crystal	space group	system	method	remark	result	experimental value
rhombohedral ordered Sn0.2Si0.8C	R3m	-1.5% isotropic strain within the (10-10) plane	GFN1-xTB (tight binding)	-	CBM effective mass 0.64 m0	-
Hg5S4Se	Imm2	-	DFT-PBEsol	-	cell volume per atom 26.2 Å³/atom	-
Si2CGe	R3m	-0.5% uniaxial strain along [0001]	DFT-PBEsol	-	N(E) within ~0.2 eV of EF 0.215 states/eV per atom	-
orthorhombic W6Mo	Fmmm	-	EAM (force field)	without LO-TO splitting	top zone-centre optical mode 254 cm-1	-
hexagonal RbAu4Al6	P-6m2	-	DFT-PBEsol	-	cell volume per atom 18.4 Å³/atom	-
In2GaAlS6	P-6m2	-	PET-OMat-S (machine-learned potential)	-	cell volume per atom 21.4 Å³/atom	-
TiN	-	+4.5% shear deformation between [001] and [110]	DFT-PBE	-	lowest q = 0 optical phonon frequency ν_opt (minus sign if imaginary) 496.8 cm-1	-
monoclinic Zr2Sn2SSe7	Cm	-1.5% isotropic strain within the (100) plane	PBE+D3(BJ)	-	d_max from S to its first coordination shell 2.775 Å; strain perpendicular to the (100) plane 1.821 %	-
LiNbO3	R3m	-	PET-MAD-S 1.6 (machine-learned potential)	without LO-TO splitting	top zone-centre optical mode 708 cm-1	LiNbO3 (R-3): highest zone-centre phonon 738 cm⁻¹ (powder, Raman scattering)
tetragonal BaO	P4/nmm	-	DFT-PBE	-	calculated Eg 3.55 eV	BaO (Fm-3m): band gap 3.95 eV
CdSn5O6	Cmm2	-	rev-vdW-DF2	-	cell volume per atom 17.3 Å³/atom	-
Pb3ZrTi2O9	P4mm	-	SevenNet-0 (machine-learned potential)	doubtful: it relaxed to a cell whose proportions differ from the given one's by over 8%	cell volume per atom 14.2 Å³/atom	-